Calculated properties

## MoSi (P6̄m2, No. 187)
DFT-PBEsol results
calculated band gap: 0.00 eV

## anatase-type SnO₂ (I4₁/amd, No. 141)
PBE+D3(BJ) results
calculated band gap: 1.83 eV
experiment: SnO2 (P42/mnm): band gap = 3.5 eV (approximate)

## Sb₈Se₆TeS₅, freestanding sheet
hybrid DFT (HSE06) results
remark: doubtful: a label or description may not fit the structure that was computed
calculated band gap: 1.10 eV

## CuZn(112̄0) surface (R3̄m, No. 166), 6.5 Å thick
DFT (LDA) results
calculated band gap: 0.00 eV
experiment: bulk CuZn (Pm-3m): band gap = 0 eV (metallic, no gap)

## trigonal Te(0001) surface, 15.9 Å thick
DFT-PBEsol results
calculated band gap: 0.00 eV
experiment: bulk Te (P3121): band gap = 0.33 eV (0 K, direct)

## ferroelectric LiTaO₃
PBE0@PBE results
calculated band gap: 6.39 eV
experiment: band gap = 4.5 eV (UV absorption edge)

## rock-salt CsCl(001) surface, 13.8 Å thick
HSE06@PBE results
calculated band gap: 5.94 eV
experiment: bulk CsCl (Pm-3m): band gap = 8.2 eV

## C(101̄1) surface (R3̄, No. 148), H-capped slab of thickness 7.1 Å
DFT-PBE results
calculated band gap: 3.87 eV
experiment: bulk C (diamond, Fd-3m): band gap = 5.45 eV (298 K)

## Au₂O₃(010) surface (Fdd2, No. 43), 6.4 Å thick
HSE06@PBE results
calculated band gap: 1.04 eV

## InGaAlSb₃ (P3m1, No. 156)
DFT-PBEsol results
calculated band gap: 0.00 eV

## ScSbSTe₂, freestanding sheet
hybrid DFT (HSE06) results
calculated band gap: 1.08 eV

## PtRhTe4 (C2/m)
PBE+D3(BJ) results
calculated band gap: 0.00 eV